DFT results

1. MnGa2 [P6/mmm]: optPBE-vdW net moment 0.0 μB per atom
2. YNiGe [P63/mmc], on the lattice of YNiSi: DFT (PBEsol) net moment 0.0 μB per atom
3. CuSiO3 [#51], -0.5% equibiaxial strain in (001): r2SCAN+rVV10 (remark: not the ground state) net moment 0.2 μB per atom
4. Cs2MoCl5 [P4/mmm]: SCAN (remark: not the ground state) net moment 0.4 μB per atom
5. AcCuTeO6 [P312]: PBEsol+SOC net moment 0.2 μB per atom
6. Sr2MnSeO6 [#87], at the lattice parameters of Sr2MnTeO6: EV93 net moment 0.3 μB per atom
7. FeAl [#74], +3% equibiaxial strain in (001): r2SCAN+SOC net moment 1.1 μB per atom
8. SmIrPt [#74]: DFT (PBEsol) net moment 1.9 μB per atom
9. Ba2GdTaO6 [#225]: HSE06 hybrid DFT net moment 0.7 μB per atom
10. Mn2CdZnO4 [I-42m]: r2SCAN meta-GGA (remark: not the ground state) net moment 1.2 μB per atom
11. Mn2CoAl [#216], +3% equibiaxial strain in (110): r2SCAN meta-GGA (remark: doubtful: the run may have ended in a false, metastable or unconverged electronic or spin state) net moment 2.0 μB per atom [experiment: unstrained Mn2CoAl (F-43m): saturation moment per atom 0.5 μB (polycrystal, 5 K, SQUID magnetometry)]
12. ErPdSb [F-43m]: HSE06 hybrid DFT net moment 1.0 μB per atom